First-principles data

wurtzite ZnSe (P63mc) was studied in DFT-r2SCAN, where its Zn-projected mean phonon frequency equals 146 cm⁻¹ and its Se-projected mean phonon frequency equals 161 cm⁻¹.
Within DFT-r2SCAN, Be₂Y₂SiO₇ (No. 113) (absolute temperature 300 K) is found to have a lattice contribution to the thermal conductivity of 7.7 W/(m K), a kL (no isotope scattering) of 7.7 W/(m K), a lattice thermal conductivity at a grain size of 100 nm of 4.6 W/(m K), a lattice thermal diffusivity of 3.0 mm²/s, a constant-volume volumetric heat capacity ρc_v of 2.56 MJ/(m³ K) and a heat-capacity-weighted anharmonic linewidth-to-frequency ratio in percent of 1.6.
AlBiAg₂S₄ (No. 31) was studied in DFT-r2SCAN, where its specific heat cv at 298 K equals 0.315 kJ/(kg K).
Within DFT-r2SCAN, Tb₃Si₂S₈I (No. 15) (absolute temperature 300 K) is found to have an a-axis lattice thermal conductivity of 0.60 W/(m K), a lattice thermal conductivity κl in the b direction of 0.81 W/(m K) and a c-axis phonon thermal conductivity kph of 0.88 W/(m K).
Within HSE06 + SOC, ZrTi2N4 (Cmcm) is found to have a Seebeck coefficient Sa of the undoped material at 300 K of -46 uV/K, a Seebeck coefficient Sa of the undoped material at 600 K of -69 uV/K, a Seebeck coefficient Sa of the undoped material at 900 K of -77 uV/K, an intrinsic Sbb(300 K) of -11 uV/K, an intrinsic Sbb(600 K) of -21 uV/K and an intrinsic Sbb(900 K) of -22 uV/K.
Within DFT-r2SCAN, Al₄NiYGe₂ (No. 166) is found to have an rms displacement of Ge along c at 298 K of 0.075 Å and an rms thermal displacement of Ge atoms normal to the c axis at 298 K of 0.075 Å.
In₅S₅Br (No. 31) was studied in DFT-r2SCAN, where its stiffness matrix element C11 equals 81.9 GPa, its stiffness matrix element C12 equals 23.2 GPa, its stiffness matrix element C13 equals 27.3 GPa, its stiffness matrix element C22 equals 67.9 GPa, its stiffness matrix element C23 equals 27.2 GPa and its stiffness matrix element C33 equals 40.3 GPa.
Within r2SCAN+U, spinel CdCr2O4 (Fd-3m) (remark: without LO-TO splitting) is found to have a highest phonon wavenumber at q = 0 (without LO–TO splitting) of 692 cm⁻¹. Experimentally, CdCr2O4 (Fd-3m) has a highest zone-centre phonon of 647 cm⁻¹ (cubic spinel, single crystal, 290 K, Raman scattering).
Within DFT-r2SCAN, Ga₂ZnSe₂S₂ (No. 5) (absolute temperature 600 K) is found to have a frequency at 50% cumulative lattice thermal conductivity of 44 cm⁻¹ and a frequency at 90% cumulative lattice thermal conductivity of 78 cm⁻¹.
LiLa4AuO8 (Cmmm) (at 300 K) was studied in DFT-r2SCAN, where its lattice thermal conductivity along the a axis within a single 100 nm grain equals 4.3 W/(m K), its lattice contribution to the thermal conductivity along b within one grain of size 100 nm equals 2.7 W/(m K) and its phonon thermal conductivity in the c direction inside one 100 nm grain equals 4.2 W/(m K).
Within DFT-r2SCAN, NaZnSO₄F (No. 15) is found to have a strongest infrared line wavenumber of 1099 cm⁻¹, an infrared intensity IIR of the strongest IR-active phonon of 934 km/mol, an infrared intensity sum of 3836 km/mol and a maximum polar LO phonon wavenumber of 1193 cm⁻¹.
Within DFT-r2SCAN, GaAgGeO₄ (No. 82) (absolute temperature 300 K) is found to have an a-axis lattice thermal conductivity of 2.7 W/(m K), a lattice thermal conductivity κl in the b direction of 2.7 W/(m K) and a c-axis phonon thermal conductivity kph of 2.1 W/(m K).